Q: What does PBEsol give for KLiZnS2 (No. 119)?
A: The average volume per atom is 20 Å3/atom.

Q: What does PET-OMAD-S (machine-learned potential) give for Sn2GeSeTe2 (No. 164) (-1.6% (0001) biaxial strain)?
A: The average volume per atom is 27 Å3/atom.

Q: What does rSCAN give for zirconium diselenide (No. 225)?
A: The average volume per atom is 24 Å3/atom.

Q: What does PET-OMat-S (machine-learned potential) give for RuO2 (P42/mnm) (at 9 GPa)?
A: The average volume per atom is 10 Å3/atom.
When RuO2 (P42/mnm) at ambient pressure is measured, the volume is 10.46 Å³/atom (diffraction).

Task: estimate the PBEsol result for Co4B3 (No. 15) (uniaxially strained by +0.5% along [100]).
Answer: average volume per atom 8 Å3/atom

Task: estimate the PBE result for ordered CoGe0.25Si0.75 (No. 146).
Answer: average volume per atom 11 Å3/atom

Task: estimate the PBEsol result for KLaRuO4 (No. 107) (+4.5% (001) biaxial strain).
Answer: average volume per atom 14 Å3/atom

Q: What does PBE give for MnFe2Co8Ni (No. 35) (-2.4% (001) biaxial strain)?
A: The average volume per atom is 11 Å3/atom.

Task: estimate the PBE result for ordered RuSn0.25Si0.75 (No. 146).
Answer: average volume per atom 14 Å3/atom

Q: What does PBE give for NaLiMn2S4 (No. 25) (remark: not the ground state)?
A: The average volume per atom is 18 Å3/atom.

Task: estimate the PBE result for LiGaHf2O6 (No. 123).
Answer: average volume per atom 14 Å3/atom

Q: What does PBEsol give for SnSiS2Se2 (C2) (+3% biaxial strain in the (001) plane)?
A: The average volume per atom is 27 Å3/atom.